Calculated properties

Task: estimate the r2SCAN+rVV10 result for tetragonal Cr1 Ti7 in I4/mmm, No. 139.
Answer: density of states within about 0.2 eV of the Fermi energy 1.724 states/eV per atom

Q: What does r²SCAN give for La3VSb5 in P63/mcm?
A: The spin polarization near E$_F$ is 38.09 % and the largest atomic spin magnetic moment is 2.039 Bohr magnetons.

Q: What does GGA-PBEsol give for cubic Ru1 Sn2 in Fm-3m, No. 225?
A: The elastic constant C$_{44}$ is 27.29 GPa, the Poisson's ratio ν$_H$ in the Hill approximation is 0.388, the longitudinal sound velocity v$_l$ (polycrystalline) is 4.188 km/s, the isotropic aggregate V$_S$ is 1.794 km/s and the Debye temperature Θ$_D$ from the average sound velocity is 218.8 K.

Q: What does HSE give for tetragonal Rh1 Sc1 in P4/mmm, No. 123?
A: The average volume per atom is 16.5 Å^3/atom.
In the lab, Rh1 Sc1 (Pm-3m) shows a volume of 16.45 Å³/atom (diffraction).

Task: estimate the r²SCAN result for monoclinic Ge3 Hf2 Si1 V6 in C2, No. 5 (remark: doubtful: two programs disagree under PBEsol).
Answer: imaginary refractive index (589 nm) 3.283

Q: What does TM give for rhombohedral Ni4 Pd2 Pt1 in R3m, No. 160 (spin-polarized, FM)?
A: The density of states within about 0.4 eV of the Fermi energy is 1.163 states/eV per atom, the spin polarization near E$_F$ is -61.84 % and the largest atomic spin magnetic moment is 0.848 Bohr magnetons.

Q: What does PET-OMat-S (machine-learned potential) give for ZrAl3-type Pd$_3$In?
A: The average volume per atom is 16.4 Å^3/atom.

Task: estimate the r²SCAN result for orthorhombic Ca4 O11 Zr4 in Amm2, No. 38.
Answer: average volume per atom 14.0 Å^3/atom

Task: estimate the GGA-PBEsol result for monoclinic Be2 Pb1 Se4 Zn1 in Pm, No. 6.
Answer: average volume per atom 21.8 Å^3/atom

Q: What does HSE give for trigonal Al2 B1 In3 P6 in P3m1, No. 156?
A: The calculated minimum direct band gap is 0.595 eV and the hole conductivity effective mass (directional harmonic mean) is 0.291 mₑ.

Q: What does HSE give for Ta5WMn4 in P4/mmm (at 6 GPa)?
A: The average volume per atom is 14.4 Å^3/atom.

Q: What does PET-OMat-S+D3(BJ) (machine-learned potential) give for C2H6I5SeTa in Cmc21?
A: The enthalpy of formation is -0.42 eV atom⁻¹.